Calculations on MnCoPd₂Ni₈ (No. 2) with PBEsol yield a magnetization M of 0.89 μ_B/atom.
With LDA, we obtain for a neutral Ga vacancy (site 3 of 6) in Ga6N5Sb (Pm) (24-atom cell) an average DOS within approximately ±0.4 eV of the Fermi level of 0.114 states/eV per atom.
With evGW0@r2SCAN, we obtain for TeSe₂ (No. 12) a calculated band gap of 0.62 eV.
Calculations on a Nb atom occupying a Mo lattice site (Nb_Mo) (site 1 of 3) in ordered MoS₀.₅Te₁.₅ (No. 187) (1 in 12) with r2SCAN+rVV10 yield a unit-cell parameter a of 3.455 Å, a lattice constant c of 27.44 Å, a mean dopant–neighbour distance over the 6 closest atoms of 2.517 Å and an atomic volume change ΔΩ/Ω0 of 0.475 %.
With HSE06, we obtain for NaLi₄NBr₂(112̄0) surface (No. 166) (9.5 Å film) an average nearest-neighbor distance ⟨dNN⟩ of 2.225 Å, a z_max − z_min of the slab's atomic positions of 8.277 Å and a separation of the closest pair of atoms of 1.840 Å.
Calculations on the (010) surface of Sc3Ga2N5 (Immm) (6.7 Å film) with HISS yield an E_vac − E_CBM of 2.30 eV.
With PBEsol, we obtain for CdZn₃Se₂Te₂(010) surface (No. 8) (6.3 Å film) an ionization potential of 5.62 eV.
Calculations on Ba₂CN₂I₂ (No. 12) with r²SCAN yield a unit-cell parameter a of 10.82 Å, a lattice parameter b of 4.823 Å and a lattice constant c of 8.123 Å.
Calculations on a 2D sheet of Mo₄Te₅Se₂S with sX-LDA yield a calculated band gap of 1.42 eV.
Calculations on ZrCoGe (Cmc21) with r2SCAN+rVV10 yield an average DOS within approximately ±0.4 eV of the Fermi level of 0.837 states/eV per atom.
Calculations on a Fe atom occupying a Ta lattice site (Fe_Ta) in tantalum(V) oxide (Ta₂O₅) (No. 65) (1 in 8) with HSE06 yield a ΔE_sub of 9.40 eV.
Calculations on a (001)-oriented slab of LaCuIn₂ (about 11 Å thick (on the ordered crystal's own axes), with Ga for the outermost In) with LDA yield a work function of 4.10 eV.
With HSE06, we obtain for TlSe-type In₀.₅Ga₀.₅Se(100) surface (4.1 Å film) an ionization potential of 5.72 eV.
With HSE06, we obtain for a neutral N interstitial (Nᵢ) in Y₄PdGa₁₂ (No. 229) (34-atom cell, from the pure elements) (remark: doubtful: it includes the strain energy of another functional's geometry) a defect formation enthalpy ΔHf of 0.95 eV.
Experiment gives undoped SnO2 (rutile, P42/mnm) a band gap of 3.8 eV (powder, UV-vis-NIR diffuse reflectance). Calculations on a Se atom occupying an O lattice site (Se_O) in rutile tin(IV) oxide (No. 136) (6.25% Se) with PBEsol yield a calculated maximum gap around the Fermi energy of 0.418 eV and a calculated HOMO-LUMO gap of 0.418 eV.
With MACE-MPA-0 (machine-learned potential), we obtain for CuAuO₂ (No. 194) a frequency of the lowest Γ-point optical mode (negative values denote imaginary frequencies) of 43.56 cm^-1.